Simulation summary

Crystal & Space group & Case & Method & Remark & Result & experiment \\
\hline
InAl$_{4}$AsSb$_{4}$ & R3m & neutral Al-on-As antisite defect, 70-atom cell & PBEsol0 & doubtful: the k-mesh, or the interpolation on it, may be too coarse & theoretical maximum gap around the Fermi energy 0.787 eV; theoretical ε(lowest unoccupied) − ε(highest occupied) 0.787 eV; net spin magnetic moment per cell 2 Bohr magnetons & - \\
tetragonal LaVO4 & I41/amd & K substituting for V, 1 in 6 & mBEEF & - & theoretical maximum gap around the Fermi energy 1.882 eV; theoretical ε(lowest unoccupied) − ε(highest occupied) 1.017 eV & undoped LaVO4 (monoclinic monazite, P21/c): band gap 3.5 eV (powder) \\